First-principles data

tetragonal BeAl$_{2}$GeAs$_{4}$ [I$\bar{4}$2m]
functional: DFT-r2SCAN
K$_{0}$: 75 GPa

tetragonal ordered K$_{0.75}$Na$_{0.25}$Ir$_{2}$ZnGe$_{2}$ [P4mm]
functional: r²SCAN+rVV10
K$_{0}$: 54 GPa

orthorhombic BiMoO$_{4}$Cl [Pca2$_{1}$]
functional: r²SCAN+D4
K$_{0}$: 29 GPa

Ti5Si3 [P63/mcm]
functional: DFT-r2SCAN
K$_{0}$: 148 GPa
experiment: bulk modulus = 140 GPa (single crystal, Hill average of elastic constants measured by resonance)

orthorhombic RaB$_{2}$O$_{4}$ [Pnnm]
functional: r²SCAN+rVV10
K$_{0}$: 88 GPa

monoclinic CsSc$_{13}$Ti$_{6}$S$_{32}$ [P2/m]
functional: r²SCAN+rVV10
K$_{0}$: 23 GPa

orthorhombic CrCo$_{6}$Be$_{5}$ [Cmmm]
functional: DFT-r2SCAN
K$_{0}$: 230 GPa

tetragonal LiAu$_{7}$ [I4/mmm]
functional: DFT-r2SCAN
K$_{0}$: 134 GPa

rhombohedral SrBiAlTiO$_{6}$ [R3]
functional: DFT-r2SCAN
K$_{0}$: 127 GPa

orthorhombic Ge$_{2}$ClF$_{3}$ [P2$_{1}$2$_{1}$2$_{1}$]
functional: r²SCAN+rVV10
K$_{0}$: 13 GPa

BSb [F-43m]
functional: r²SCAN+rVV10
K$_{0}$: 107 GPa

B19 WIr [Pmma]
functional: DFT-r2SCAN
K$_{0}$: 359 GPa

Mg3WO6 [Ia-3]
functional: DFT-r2SCAN
K$_{0}$: 148 GPa

triclinic TlReTcO$_{8}$ [P$\bar{1}$]
functional: r²SCAN+rVV10
K$_{0}$: 17 GPa

tetragonal B$_{2}$AsP [P$\bar{4}$m2]
functional: r²SCAN+rVV10
K$_{0}$: 157 GPa

cubic manganese arsenide (MnAs) [Fm$\bar{3}$m]
functional: DFT-r2SCAN
K$_{0}$: 82 GPa
experiment: MnAs (P63/mmc): bulk modulus = 28.8 GPa (single crystal, Reuss value from compliances measured by Dörfler and Bärner)

rhombohedral SrSi$_{2}$S$_{5}$ [R$\bar{3}$c]
functional: DFT-r2SCAN
K$_{0}$: 37 GPa

trigonal Mg$_{2}$Ir$_{3}$Te$_{6}$ [P$\bar{3}$1m]
functional: DFT-PBEsol
K$_{0}$: 69 GPa

triclinic Zr$_{2}$Si$_{2}$Te$_{4}$Se$_{3}$ [P$\bar{1}$]
functional: r²SCAN+rVV10
K$_{0}$: 22 GPa

trigonal BaAc$_{2}$GeSe$_{2}$ [P$\bar{3}$m1]
functional: r²SCAN+rVV10
K$_{0}$: 51 GPa

monoclinic terbium pyrogermanate (Tb$_{2}$Ge$_{2}$O$_{7}$) [C2/m]
functional: DFT-r2SCAN
K$_{0}$: 132 GPa

LiCa2IBr2ClF [P-1]
functional: r²SCAN+rVV10
K$_{0}$: 18 GPa

tetragonal Co$_{2}$Zn$_{2}$N [P4/mmm]
functional: DFT-PBEsol
K$_{0}$: 189 GPa

monoclinic RbTh$_{2}$(AsO$_{4}$)$_{3}$ [C2/c]
functional: DFT-PBEsol
K$_{0}$: 80 GPa